Computed values

CuRbO2 (space group No. 63)
functional: r2SCAN+U
V/N: 19.4 Å³/atom
measured: volume = 19.50 Å³/atom (diffraction)

Sc2Se3 (space group No. 70)
functional: DFT (r2SCAN)
V/N: 24.2 Å³/atom